compound & symmetry & case & experiment & theory & remark & result \\
\hline
BaPtSi3 & I4mm, #107 & neutral Pt_Si (5-fold site), 25-atom cell & - & r2SCAN & - & average nearest-neighbor outward relaxation at the defect site 0.111 Å; largest atomic shift in the host crystal 0.192 Å \\
Cu3Au-type Ni3Sn & - & - & - & rev-vdW-DF2 & - & electronic density of states near the Fermi level (within about 0.4 eV) 0.857 states/eV per atom \\
andalusite (Al2O5Si) & - & - & a = 7.792, b = 7.896, c = 5.553 Å (back-reflection Weissenberg X-ray, on the paper's own axes) & HSE06 & - & unit-cell parameter a 7.793 Å; b-axis lattice constant 7.894 Å; c-axis length 5.555 Å \\
SnPtGe & F-43m & neutral Sn vacancy, 24-atom cell, from the pure elements & - & HSE06 & doubtful: it includes the strain energy of another functional's geometry & E_f 1.14 eV \\
Al6As4BGaN4 & P1, #1 & - & - & vdW-DF-cx & doubtful: it includes the strain energy of another functional's geometry & alloy formation enthalpy from the Cm parent compounds GaAl3N2As2 and BAl3N2As2 -1.912 meV atom⁻¹ \\
CaMg2NZn & P4/mmm, #123 & - & - & PBEsol & - & bulk modulus 64 GPa \\
ZnTe (zinc telluride) & - & P_Zn, 1 in 16 & - & PBEsol & - & total magnetic moment per cell 0.926 Bohr magnetons; largest local spin magnetic moment μ_spin 0.316 Bohr magnetons \\
Ge3Ti4W & C2/c, #15 & neutral V_Ge (next to 8 Ti and 2 W), 32-atom cell, from the pure elements & - & SCAN+rVV10 & doubtful: it includes the strain energy of another functional's geometry & E_f 4.11 eV \\
Al9CuNiPt4 & Cm, #8 & neutral V_Pt (site 1 of 4), 45-atom cell, from the pure elements & - & PBEsol & doubtful & E_f 2.21 eV \\
Ga2LaSc & P4/mmm, #123 & - & - & HISS & - & bulk modulus 70 GPa \\
Sb4Sc5Se & Immm, #71 & neutral Se_Sb (site 1 of 2), 30-atom cell & - & r2SCAN & - & average nearest-neighbor outward relaxation at the defect site -0.055 Å; largest atomic shift in the host crystal 0.068 Å \\
Ag5SSe2 & Imm2, #44 & - & - & PET-OMAD-S (machine-learned potential) & without LO-TO splitting & top zone-centre optical mode 244 cm^-1 \\